Computed values

[PBE] Re₂YSiC (space group Cmcm, orthorhombic), +2% biaxial strain in the (001) plane: average DOS within approximately ±0.2 eV of the Fermi level = 0.480 states/eV per atom, mean biaxial stress (tension positive) = 5.604 GPa
[optB88-vdW] BaSrV2O6 (space group P-6m2): average DOS within approximately ±0.2 eV of the Fermi level = 0.483 states/eV per atom, spin polarization near the Fermi level = 79.89 %, maximum local spin moment = 0.283 μB
[SevenNet-0+D3(BJ) (machine-learned potential)] NbScAs₂ (space group P-6m2, hexagonal) (remark: without LO-TO splitting): ω_max(Γ) = 239 cm^-1
[PBEsol] BaSrPb2O6 (space group P4/mmm): volume per atom = 15.5 Å3/atom
[PBE] Cr₂Ti₂MoN₅ (space group R3m, rhombohedral): volume per atom = 9.4 Å3/atom
[PBEsol] Mn2VSbTe5, sheet, +2% biaxial strain in its plane: average DOS within approximately ±0.2 eV of the Fermi level = 0.570 states/eV per atom, spin polarization near the Fermi level = 53.07 %, maximum local spin moment = 4.098 μB, strain energy Es = 3.385 meV atom⁻¹, mean in-plane 2D stress (positive = tensile) = 2.026 N/m
[PBE+D3(BJ)-ATM] AlN: calculated minimum direct energy gap = 4.190 eV [observed: band gap 6.2 eV (wurtzite, 300 K, direct)]
[PBE+D3] B₂AlP₂As (space group P3m1, trigonal), +1.2% uniaxial strain along [0001]: volume per atom = 15.3 Å3/atom
[vdW-DF-C09] In₂Pd₃ (space group R-3m, rhombohedral), on the lattice of Li3In2: average DOS within approximately ±0.2 eV of the Fermi level = 0.424 states/eV per atom
[SevenNet-0 (machine-learned potential)] LaLuO3 (space group I4/mcm): heat of formation = -3.48 eV atom⁻¹
[PET-OMat-S (machine-learned potential)] TiZrSr₂O₆ (space group I4/m, tetragonal), -3% biaxial strain in the (110) plane: volume per atom = 12.7 Å3/atom
[PBEsol] Zr₂SrBaO₆ (space group Amm2, orthorhombic), +2.4% uniaxial strain along [001]: me* = 0.53 m_0
[MACE-MPA-0 (machine-learned potential)] Sr2RuSnO6 (space group C2/m), +1% biaxial strain in the (100) plane: volume per atom = 13.4 Å3/atom
[MACE-MPA-0 (machine-learned potential)] TiSiO₄ (space group F-43m, cubic): polycrystalline longitudinal elastic wave velocity vl = 8.711 km s⁻¹, shear sound speed (polycrystalline) = 3.795 km s⁻¹, Debye temperature from elastic constants = 463.5 K
[GFN1-xTB (tight binding)] alpha-Sn (space group Fd-3m, cubic), -0.8% uniaxial strain along [001] (remark: without LO-TO splitting): ω_max(Γ) = 215 cm^-1 [observed: Sn (alpha-Sn, diamond structure, Fd-3m): highest zone-centre phonon 197 cm⁻¹ (film, Raman spectroscopy)]
[LDA] Pb₂NaRbCl₆ (space group P4/mmm, tetragonal), at 3 GPa: lattice parameter a = 5.315 Å, unit-cell parameter c = 10.72 Å, density = 4.033 g/cm3, avg. NN distance rNN = 2.867 Å, distance from chlorine to the closest atom in its first coordination shell = 2.645 Å, longest Cl bond length in the first coordination shell = 2.716 Å
[PBEsol] ZnCuMg (space group Imma, orthorhombic), +2% uniaxial strain along [100]: average DOS within approximately ±0.2 eV of the Fermi level = 0.245 states/eV per atom, σ (uniaxial, tension positive) = 3.007 GPa
[PBE] AlGaP₂ (space group P3m1, trigonal): volume per atom = 21.1 Å3/atom
[r2SCAN] geversite (PtSb₂): average DOS within approximately ±0.4 eV of the Fermi level = 0.138 states/eV per atom
[r2SCAN] rock-salt InAs (space group Fm-3m): K0 = 73 GPa [observed: bulk modulus 40.6 GPa (rock-salt, high-pressure phase, extrapolated to zero pressure, EDXD)]
[PBE] GeAs2STe3 (space group Imm2): lattice parameter a = 5.715 Å, cell length b = 5.749 Å, unit-cell parameter c = 11.85 Å, density = 5.437 g/cm3, avg. NN distance rNN = 2.572 Å, distance from sulfur to the closest atom in its first coordination shell = 2.327 Å
[SevenNet-l3i5+D3(BJ) (machine-learned potential)] NbTaLiAgO₆ (space group R3, rhombohedral): volume per atom = 12.3 Å3/atom
[PBE] SiGe₅P₈ (space group Pm, monoclinic): volume per atom = 23.3 Å3/atom
[revPBE] L12 Pd3Au (space group Pm-3m): calculated bandgap energy = 0.00 eV
[PBE] Ni₄CaSrAs₄ (space group C2/m, monoclinic), +2% uniaxial strain along [100]: average DOS within approximately ±0.2 eV of the Fermi level = 0.540 states/eV per atom
[r2SCAN+rVV10] Nb₂TaP₃ (space group Amm2, orthorhombic) (remark: doubtful: it includes the strain energy of another functional's geometry): heat of formation = -1.08 eV atom⁻¹
[LDA] LiAlO2 (space group P41212): mean high-frequency relative permittivity = 2.780, long-wavelength index of refraction (isotropic average) = 1.667, birefringence (ne − no) = -0.020 [observed: refractive index 1.6197 (γ, single crystal, at 633 nm, in the basal plane)]
[rev-vdW-DF2] V₂MnCoO₇ (space group C2, monoclinic): net magnetization = 0.68 μB per atom
[RPBE] PdCaBr₆ (space group R-3, rhombohedral) (remark: doubtful): me* = 3.04 m_0
[PET-MAD-S 1.6 (machine-learned potential)] alpha-Li₃N, +0.5% uniaxial strain along [0001]: volume per atom = 10.9 Å3/atom [observed: unstrained Li3N (P6/mmm): volume 11.36 Å³/atom (diffraction)]
[PBE+D3(BJ)] Ga₃InTe₄ (space group P3m1, trigonal), +1.6% biaxial strain in the (0001) plane, other dimensions held (remark: doubtful: the gap is so narrow that the bands may be crossed or inverted): calculated bandgap energy = 0.03 eV
[LDA] zinc-blende GaN (space group F-43m, cubic): GH = 104.9 GPa, E_VRH = 270.6 GPa, elastic modulus C11 = 294.2 GPa, elastic modulus C12 = 173.8 GPa, elastic modulus C44 = 152.2 GPa, ν (Hill average) = 0.289 [observed: C11 285 GPa (4.7 K, picosecond acoustics); GaN (F-43m): Young's modulus 293 GPa (film, Berkovich nanoindentation), C12 149 GPa (film, 515 nm, 295 K, surface Brillouin scattering), C44 157.7 GPa (film, 515 nm, 295 K, surface Brillouin scattering); GaN (P63mc): Poisson's ratio 0.18 (single crystal, 298 K); GaN (hexagonal, P63mc): shear modulus 121 GPa (Voigt average of measured single-crystal stiffnesses)]